First-principles data

[PBEsol] clausthalite (lead selenide), under uniaxial strain of -1% in the [001] direction: theoretical density = 8.431 g/cm³, mean NN distance = 3.021 Å, minimum first-shell distance around Pb = 3.021 Å, longest Pb–neighbour distance in the first coordination sphere = 3.054 Å, mean lateral strain ε_lat = 0.078 %; vs lab value: unstrained PbSe (Fm-3m): density = 8.15 g/cm³ (300 K)
[LDA] sphalerite-type cadmium telluride, (001) in-plane biaxial strain of +1%: volume = 33.1 Å³ per atom; vs lab value: unstrained CdTe (F-43m): volume = 34.01 Å³/atom (diffraction)